Computed values

Formula & Symmetry & System & expt. & Functional & Remark & Result \\
\hline
Th2SbO2I & P4mm & Te substituting for I, 1 in 4 & - & r²SCAN & - & computed gap between filled and empty levels 0.000 eV \\
HgZnSeTe & P3m1, #156 & Br$_{\mathrm{Te}}$ center, substituted fraction x = 1/9 & - & LDA & doubtful: it includes the strain energy of another functional's geometry & substitution energy -0.4 eV \\
TiVS$_{2}$Se$_{2}$ & - & nanosheet & - & GGA-PBEsol & - & density of states within about 0.4 eV of the Fermi level 0.517 states/eV per atom; spin polarisation near the Fermi level 18.60 %; largest spin moment on one atom 0.436 μB \\
Al$_{2}$AsSb & Pmn2$_{1}$, #31 & - & - & GGA-PBEsol & - & lattice constant a 4.187 Å; lattice constant b 8.391 Å; lattice constant c 5.907 Å \\
LaB$_{6}$ (lanthanum hexaboride) & Pm$\bar{3}$m, #221 & - & formation enthalpy -400.4 kJ/mol (298 K, solution calorimetry in Pt) & GGA-PBE & - & formation energy -0.6 eV/atom \\
IrO2 & P42/mnm & - & density 11.72 g/cm³ (tetragonal), a = 4.49, c = 3.14 Å (rutile) & GGA-PBE & - & density 11.32 g/cm³; lattice constant c 3.189 Å; mean distance from Ir to its 6 nearest neighbours 2.003 Å \\
NbW$_{2}$Mo$_{2}$ & Fmmm, #69 & - & - & MACE-MPA-0 (machine-learned potential) & - & lowest optical phonon at the zone centre (negative if imaginary) 68.74 cm⁻¹ \\
Zr$_{2}$Sn$_{3}$S$_{5}$Se$_{5}$ & P3m1, #156 & - & - & PET-OMat-S+D3(BJ) (machine-learned potential) & - & elastic constant C44 9.38 GPa \\
(11$\bar{2}$0)-oriented InGaAsSb surface & R3m, #160 & 6.6 Å thick layer & - & GGA-PBE & - & surface energy 0.3 J/m2 \\
rock salt hafnium nitride & - & - & - & LDA & - & density of states within about 0.4 eV of the Fermi level 0.295 states/eV per atom \\
Pb$_{10}$ZnCdTe$_{12}$ & C2/m, #12 & - & - & MACE-MPA-0 (machine-learned potential) & - & highest zone-centre vibration of the computed cell 110.2 cm⁻¹ \\
MnS & Fm-3m & (110) surface, 6.8 Å film & - & LDA & - & magnetic moment 1.7 μB/atom \\
(11$\bar{2}$0)-oriented HgZnTe$_{2}$ surface & R3m, #160 & 6.7 Å thick layer & - & RPBE & - & electron affinity 3.6 eV \\
(11$\bar{2}$0)-oriented La$_{3}$YO$_{6}$ surface & P3m1, #156 & 5.8 Å thick layer & - & r2SCAN+rVV10 & - & electron affinity 1.1 eV \\
MgCd$_{2}$ZnSO$_{3}$ & Pm, #6 & - & - & GGA-PBE & - & volume 17 Å³/atom \\
Hf$_{3}$ZrSe$_{7}$Te & - & nanosheet & - & GGA-PBEsol & - & lattice constant a 3.726 Å; lattice constant b 12.96 Å; mean distance to the nearest neighbour 2.671 Å; height between the outermost atoms 3.490 Å; mean distance from Hf to its 6 nearest neighbours 2.671 Å \\
BaSrTi$_{2}$O$_{6}$ (BST50) & I4mm, #107 & - & - & GGA-PBEsol & - & lattice constant a 5.557 Å; lattice constant c 7.954 Å \\
MgGeBr$_{6}$ & R3, #146 & - & - & LDA & - & computed smallest direct gap 1.336 eV \\
D019 Mg$_{3}$Cd & - & neutral C$_{\mathrm{i}}$ center, Cd-rich environment, 24 atoms per supercell & - & PBEsol+D3(BJ) & doubtful: it includes the strain energy of another functional's geometry & formation energy 1.2 eV \\
In$_{2}$GaP$_{3}$ & Cm, #8 & - & - & LDA & - & hole mass (harmonic mean over directions) 0.140 m_e \\
(11$\bar{2}$0)-oriented Zr$_{2}$InC MAX phase surface & P6$_{3}$/mmc, #194 & 6.7 Å thick layer & - & r2SCAN+rVV10 & - & density of states within about 0.2 eV of the Fermi level 0.706 states/eV per atom \\
SbVTe2Se2 & - & sheet & - & HSE & doubtful: this k-mesh is coarse for a metal & work function 5.2 eV \\
InGa$_{2}$AsSb$_{2}$ & P3m1, #156 & - & - & LDA & - & density of states within about 0.4 eV of the Fermi level 0.091 states/eV per atom \\
Ga2S2Se & Cc & (010) surface, 6.6 Å film & - & GGA-PBEsol & - & surface energy 0.4 J/m2 \\
Mo$_{2}$Se$_{3}$Te & - & nanosheet & - & GGA-PBEsol & - & electron affinity 3.7 eV \\
BaSrF$_{4}$ & Pmn2$_{1}$, #31 & - & - & PET-MAD-S 1.6 (machine-learned potential) & - & shear modulus (Hill average) 23.16 GPa; Young's modulus (Hill average) 61.53 GPa; Poisson's ratio (Hill average) 0.329; longitudinal speed of sound in a polycrystal 4.223 km/s; transverse speed of sound in a polycrystal 2.134 km/s; elastic Debye temperature 280.5 K \\
(0001)-oriented Li$_{2}$AgP surface & P6$_{3}$/mmc, #194 & 11.5 Å thick layer & - & GGA-PBEsol & - & surface energy 0.6 J/m2 \\
TaNb2C3 & Immm & (001) surface, 4.8 Å film & - & GGA-PBE & - & density of states within about 0.2 eV of the Fermi level 0.612 states/eV per atom \\
TiS$_{2}$ (titanium disulfide) & P$\bar{3}$m1, #164 & nanosheet, layer count 5 & - & PBE+D3(BJ) & - & density of states within about 0.2 eV of the Fermi level 0.170 states/eV per atom \\
AgInS2 & P3m1 & - & AgInS2 (R-3m): volume 19.76 Å³/atom (diffraction) & PET-OMat-S (machine-learned potential) & - & volume 26 Å³/atom \\
K$_{2}$NaInP$_{2}$ & C2/c, #15 & Mg$_{\mathrm{In}}$ center, substituted fraction x = 1/4 & - & PBE+D3(BJ) & doubtful: the moment doesn't fit the electron count, so bands are partly filled on this k-mesh & computed widest gap near the Fermi level 1.128 eV; computed gap between filled and empty levels 0.000 eV \\
(10$\bar{1}$0)-oriented CdMn$_{3}$Te$_{4}$ surface & P$\bar{3}$m1, #164 & 7.3 Å thick layer & - & GGA-PBE & not the ground state & magnetic moment 1.6 μB/atom \\